Measurements on BaMg2Sb2 (P-3m1) find a volume of 31.92 Å³/atom (diffraction).
Q: What does PBEsol give for BaMg2Sb2 in P-3m1?
A: The cell volume per atom is 31.6 Å³ per atom.

Measurements on unstrained ZnTe (zincblende, F-43m) find a band gap of 2.3 eV.
Task: estimate the GW (G₀W₀@PBE) result for ZnTe in F-43m (+3% biaxial strain in the (001) plane).
Answer: calculated VBM–CBM gap 1.97 eV